Simulation summary

Task: estimate the GGA-PBE result for a 2D form of aluminium trichloride (+2% biaxial strain in its plane).
Answer: theoretical smallest direct gap 5.430 eV

Task: estimate the revPBE result for Li<sub>2</sub>NbBiO<sub>6</sub> in R3 (+3.6% biaxial strain in the (0001) plane).
Answer: theoretical smallest direct gap 0.184 eV

Task: estimate the GGA-PBE result for lithium orthogermanate in P-1 (on the lattice of Li4SiO4).
Answer: theoretical smallest direct gap 4.385 eV

Experiment gives unstrained ZnS (sphalerite, F-43m) a band gap of 3.6 eV (at Γ).
Task: estimate the HSE06@PBE result for zinc monosulfide in P6<sub>3</sub>mc (+1.6% biaxial strain in the (0001) plane).
Answer: theoretical smallest direct gap 3.204 eV

Q: What does HSE give for ordered In<sub>0.25</sub>Al<sub>0.75</sub>N in P3m1 (at 4 GPa)?
A: The theoretical smallest direct gap is 2.606 eV.

Task: estimate the GGA-PBE result for TiRuO<sub>3</sub> in R3c (at 10 GPa).
Answer: theoretical smallest direct gap 0.400 eV

Q: What does HSE give for Pb<sub>3</sub>CdSSe<sub>3</sub> in R3m (-1% biaxial strain in the (0001) plane)?
A: The theoretical smallest direct gap is 0.919 eV.

When unstrained AgAlS2 (I-42d) is measured, the band gap is 3.13 eV (single crystal, room-temperature gap).
Task: estimate the GGA-PBEsol result for silver thioaluminate in P3m1 (+2% uniaxial strain along [1-100]).
Answer: theoretical smallest direct gap 1.899 eV

Q: What does HSE06@PBE give for Ge2HfSiN4O2 in P1 (+1% uniaxial strain along [010])?
A: The theoretical smallest direct gap is 4.193 eV.

Q: What does GGA-PBEsol give for CdZnS2 in P-4m2?
A: The theoretical smallest direct gap is 1.375 eV.

When unstrained MnPS3 (monoclinic, C2/m) is measured, the band gap is 3.0 eV.
Q: What does rev-vdW-DF2 give for MnPS3 in C2/m (+1.5% uniaxial strain along [010], other dimensions held)?
A: The theoretical smallest direct gap is 1.103 eV.

Task: estimate the DFT-LDA result for ordered Sn<sub>0.5</sub>Ge<sub>0.5</sub>S in Pmc2<sub>1</sub> (on the lattice of SnGeSe2).
Answer: theoretical smallest direct gap 1.381 eV

In experiments on unstrained LaLuO3 (perovskite, Pnma), the optical gap is 5.6 eV.
Task: estimate the GGA-PBE result for lanthanum lutetium oxide in P3m1 (+1.6% biaxial strain in the (0001) plane).
Answer: theoretical smallest direct gap 4.365 eV

Task: estimate the revPBE+D3 result for ordered AlP<sub>0.5</sub>As<sub>0.5</sub> in R3m (on the lattice of Ga2PAs).
Answer: theoretical smallest direct gap 2.105 eV

Q: What does HSE06@PBE give for InGaAl2N4 in P-42m (+2.25% shear strain between [110] and [001])?
A: The theoretical smallest direct gap is 3.100 eV.

Q: What does GW (G0W0@PBE) give for ordered Al<sub>0.5</sub>Ga<sub>0.5</sub>Sb in P3m1?
A: The theoretical smallest direct gap is 0.739 eV.

Task: estimate the GGA-PBE result for a 2D form of ordered InSe<sub>0.5</sub>S<sub>0.5</sub> (+1% biaxial strain in its plane).
Answer: theoretical smallest direct gap 1.481 eV

Task: estimate the GW (G0W0@PBE) result for cubic trilithium bismuthide in Fm-3m.
Answer: theoretical smallest direct gap 1.873 eV

Task: estimate the GLLB-SC result for Mg4TiSnO8 in F-43m (+1.5% shear strain between [110] and [001]).
Answer: theoretical smallest direct gap 5.703 eV

As measured, LaNbO4 (monoclinic fergusonite, C2/c) has a band gap of 4.35 eV (powder, UV-vis diffuse reflectance).
Q: What does GW (G0W0@PBE) give for lanthanum orthoniobate in P-4m2?
A: The theoretical smallest direct gap is 3.032 eV.

In experiments on MgAl2S4 (Pnma), the optical gap is 4.33 eV (at 13 K, by optical absorption, on a single crystal).
Task: estimate the GGA-PBEsol result for MgAl2S4 in Fd-3m (+1% biaxial strain in the (001) plane, other dimensions held).
Answer: theoretical smallest direct gap 2.411 eV

Q: What does SCAN give for TaNb<sub>2</sub>AsO<sub>10</sub> in Pm (-1% uniaxial strain along [010])?
A: The theoretical smallest direct gap is 1.109 eV.

Task: estimate the r²SCAN0 result for cubic perovskite lead(II) titanate (started as Pmmm).
Answer: theoretical smallest direct gap 3.779 eV

Task: estimate the GGA-PBEsol result for Pb<sub>2</sub>ZnSSe<sub>2</sub> in I-4m2.
Answer: theoretical smallest direct gap 0.938 eV

When MgTiO3 (R-3) is measured, the band gap is 3.7 eV (298 K).
Task: estimate the HSE06+D3(BJ) result for magnesium titanium trioxide in P4mm.
Answer: theoretical smallest direct gap 5.028 eV

Measurements on BiOI (P4/nmm) find a smallest direct gap of 1.94 eV (298 K, optical absorption).
Q: What does PBE+D3(BJ) give for BiOI in Pnma?
A: The theoretical smallest direct gap is 2.132 eV.

Task: estimate the GW (G0W0@PBEsol) result for Al3InP4 in P-43m.
Answer: theoretical smallest direct gap 2.261 eV

Q: What does PBE+U give for ordered ZnS<sub>0.5</sub>Se<sub>0.5</sub> in P3m1 (+1% biaxial strain in the (0001) plane, other dimensions held)?
A: The theoretical smallest direct gap is 1.663 eV.

Task: estimate the HSE result for Si<sub>2</sub>GeO<sub>6</sub> in C2.
Answer: theoretical smallest direct gap 6.884 eV

Q: What does GW (G0W0@PBE) give for calcite-type AlBO3 in R-3c?
A: The theoretical smallest direct gap is 8.722 eV.

As measured, BaTiO3 (Pm-3m) has a band gap of 3.41 eV (thermal gap from high-temperature equilibrium conductivity (above 600 C), conductivity minimum vs PO2).
Q: What does GW (G0W0@PBE) give for cubic perovskite barium metatitanate?
A: The theoretical smallest direct gap is 3.186 eV.

Experiment gives In0.5Ga1.5O3 (alloy, monoclinic beta-Ga2O3 type (dominant), C2/m) a band gap of 4.55 eV (film).
Q: What does r²SCAN+D3(BJ)-ATM give for ordered In<sub>0.5</sub>Ga<sub>1.5</sub>O<sub>3</sub> in R-3?
A: The theoretical smallest direct gap is 2.977 eV.